{"formula": "SnSSe", "sg": "No. 11", "case": "+1.6% (100) biaxial strain", "xc": "PBE+D3(BJ)", "computed band gap [eV]": 0.60, "experiment": "SnSSe (alloy, P-3m1): band gap 1.59 eV (nanostructure, diffuse reflectance)"}
{"formula": "titanium disulfide", "sg": "No. 164", "case": "keeping the SnS2 lattice", "xc": "PBE+D3(BJ)", "mean distance to the nearest neighbour [Å]": 2.489, "mean distance from the Ti site to its 6 nearest neighbours [Å]": 2.489}
{"formula": "CoRu2Ni", "sg": "No. 187", "xc": "DFT (PBEsol)", "density of states within about 0.2 eV of the Fermi level [states/eV per atom]": 1.073, "mean Fermi velocity [10⁵ m/s]": 3.493, "spin polarisation near the Fermi level [%]": 5.90, "largest spin moment on one atom [μB]": 0.947, "Drude plasma energy (mean over directions) [eV]": 6.297, "Drude plasma energy (in the basal plane) [eV]": 7.026}
{"formula": "ordered Cd0.5Zn0.5Se", "sg": "No. 160", "case": "under biaxial strain of +4.5% in the (0001) plane, other dimensions fixed", "xc": "DFT (PBEsol)", "energy relative to the unstrained cell [meV/atom]": 35.16, "mean in-plane stress, positive in tension [GPa]": 4.702}
{"formula": "lead chloride", "case": "two-dimensional crystal", "xc": "RPBE", "ionization energy [eV]": 7.37}
{"formula": "InGaY2N4", "sg": "No. 119", "xc": "DFT (PBE)", "remark": "without LO-TO splitting", "top optical phonon [cm-1]": 574}
{"formula": "β-gallium oxide", "sg": "No. 12", "case": "under uniaxial strain of +4.5% in the [100] direction", "xc": "DFT (PBE)", "computed smallest direct gap [eV]": 2.132, "experiment": "unstrained Ga2O3 (β, C2/m): smallest direct gap 4.9 eV (ARPES)"}
{"formula": "Zr2HF", "sg": "No. 115", "case": "under 6 GPa pressure", "xc": "DFT-LDA", "density of states within about 0.2 eV of the Fermi level [states/eV per atom]": 0.428}
{"formula": "indium antimonide", "sg": "No. 123", "case": "under 1 GPa pressure", "xc": "PET-MAD-S 1.6 (machine-learned potential)", "volume [Å³/atom]": 28.1, "experiment": "InSb (F-43m) at ambient pressure: volume 33.98 Å³/atom (diffraction)"}
{"formula": "HgCdSSe", "sg": "No. 160", "xc": "PET-OMat-S (machine-learned potential)", "lowest optical phonon at the zone centre (negative if imaginary) [cm⁻¹]": 27.36}
{"formula": "Pd3Cu3Sb2", "sg": "No. 119", "xc": "MACE-MPA-0 (machine-learned potential)", "lowest optical phonon at the zone centre (negative if imaginary) [cm⁻¹]": 64.79}
{"formula": "ordered W0.5Mo0.5", "sg": "No. 65", "xc": "DFT (PBE)", "lowest optical phonon at the zone centre (negative if imaginary) [cm⁻¹]": 138.6}
{"formula": "ε-SnCu3", "sg": "No. 59", "case": "under uniaxial strain of -1% in the [001] direction", "xc": "DFT (PBEsol)", "volume [Å³/atom]": 13.8, "experiment": "unstrained SnCu3 (Pmmn): volume 14.05 Å³/atom (diffraction)"}
{"formula": "Cd4PbSe5", "sg": "No. 44", "xc": "r2SCAN+rVV10", "computed smallest direct gap [eV]": 1.872}
{"formula": "SnPtS4", "case": "sheet, +2% uniaxial strain along a shortest lattice vector", "xc": "r2SCAN meta-GGA", "transverse strain in the plane [%]": -0.413}
{"formula": "PdNi", "sg": "No. 221", "case": "under 1.5 GPa pressure", "xc": "DFT (PBEsol)", "remark": "doubtful", "density of states within about 0.2 eV of the Fermi level [states/eV per atom]": 1.500}
{"formula": "Sn2CGe", "sg": "No. 115", "xc": "PET-OMat-S (machine-learned potential)", "volume [Å³/atom]": 22.6}
{"formula": "Hf2CaBaO6", "sg": "No. 25", "xc": "CHGNet 0.3.0 (machine-learned potential)", "bulk modulus [GPa]": 139}
{"formula": "AlGa2N3", "sg": "No. 146", "case": "+2.4% (0001) biaxial strain", "xc": "r2SCAN+D3(BJ)", "mean electronic relative permittivity": 5.200}
{"formula": "layered Li2MnO3", "sg": "C2/m", "xc": "LDA+U", "net moment [μB/atom]": 0.00}
{"formula": "FeMnZn2F10", "sg": "No. 14", "xc": "PBE+U", "volume [Å³/atom]": 13.2}
{"formula": "Al2Ga4SbPAs4", "sg": "No. 5", "case": "+2% (001) biaxial strain", "xc": "DFT (PBEsol)", "longest distance from Ga to its first shell of neighbours [Å]": 2.600, "strain normal to the (001) plane [%]": -1.913}
{"formula": "AlCuAg", "sg": "No. 160", "case": "keeping the AgCuIn lattice", "xc": "DFT-LDA", "mean Fermi velocity [10⁵ m/s]": 9.943}
{"formula": "Zn2CdMgO4", "sg": "No. 156", "case": "under uniaxial strain of +1.5% in the [11-20] direction", "xc": "DFT (PBEsol)", "computed band gap [eV]": 0.38}